With HSE06@PBE, we obtain for a neutral O interstitial in rhombohedral GeSe (R3m, rhombohedral) (32-atom supercell) a theoretical largest eigenvalue gap in the neighborhood of the Fermi level of 0.841 eV and a theoretical energy separation between the highest filled and lowest empty states of 0.841 eV. Experiment gives undoped GeSe (orthorhombic) a band gap of 1.2 eV (approximate value).
With PBEsol, we obtain for BaTiO3 (Pm) a theoretical largest eigenvalue gap in the neighborhood of the Fermi level of 1.763 eV and a theoretical energy separation between the highest filled and lowest empty states of 1.763 eV. As measured, BaTiO3 (perovskite) has a band gap of 3.4 eV (thermal gap (electron-hole ionisation enthalpy), extrapolated to 0 K).
Calculations on LaNbO4 (I41/a) with r2SCAN yield a theoretical largest eigenvalue gap in the neighborhood of the Fermi level of 4.649 eV and a theoretical energy separation between the highest filled and lowest empty states of 4.649 eV. When LaNbO4 (monoclinic fergusonite, C2/c) is measured, the band gap is 4.35 eV (powder, UV-vis diffuse reflectance).
With PBE0@PBE, we obtain for beta-NaFeO2-type MgSiN2 a theoretical largest eigenvalue gap in the neighborhood of the Fermi level of 6.182 eV and a theoretical energy separation between the highest filled and lowest empty states of 6.182 eV. Measurements on it find a band gap of 5.6 eV (X-ray emission and absorption).